Simulation summary

When CaMg3C4N8 (R-3m) is calculated with PET-OMAD-S (machine-learned potential), the B0 is 93 GPa.

We ran HSE06 on ZrRuNiZn (F-43m) and found that its B0 is 175 GPa.

When Ti4PtLi (P4/mmm) is calculated with GGA-PBEsol, the B0 is 75 GPa.

We ran HSE06 on RbGdIn2I6 (R3) and found that its B0 is 9 GPa.

We ran PET-OMat-S (machine-learned potential) on Y4Fe4B3C (I4mm) (remark: doubtful: it relaxed to a cell whose proportions differ from the given one's by over 8%) and found that its B0 is 61 GPa.

When Hg2GeSiAs4 (I-42m) is calculated with PET-MAD-S 1.6 (machine-learned potential), the B0 is 65 GPa.

We ran GGA-PBEsol on CdO (P63/mmc) and found that its B0 is 117 GPa. Experiment gives CdO (Fm-3m) a bulk modulus of 147 GPa (powder, high-pressure X-ray diffraction).

We ran SevenNet-l3i5 (machine-learned potential) on La6GaFeO2 (Fm-3m) (remark: not the ground state) and found that its B0 is 58 GPa.

We ran PET-OMat-S (machine-learned potential) on Mn3Co (Pm-3m) and found that its B0 is 144 GPa.

We ran PET-MAD-S 1.6+D3(BJ) (machine-learned potential) on Mg2TaN3 (C2/c) and found that its B0 is 144 GPa.

We ran GGA-PBEsol on TiPtCuIn (F-43m) and found that its B0 is 165 GPa.

When Pd3In (Pmmn) is calculated with HSE06, the B0 is 153 GPa.

We ran GGA-PBEsol on FeAgNi (I4mm) and found that its B0 is 162 GPa.

We ran GGA-PBEsol on Zr3MoPt2 (P4/mmm) and found that its B0 is 178 GPa.

We ran GGA-PBEsol on Ag2ZnSnS4 (Pc) and found that its B0 is 65 GPa.

When SiC (I212121) is calculated with r²SCAN, the B0 is 190 GPa. When SiC (cubic, F-43m) is measured, the bulk modulus is 225 GPa.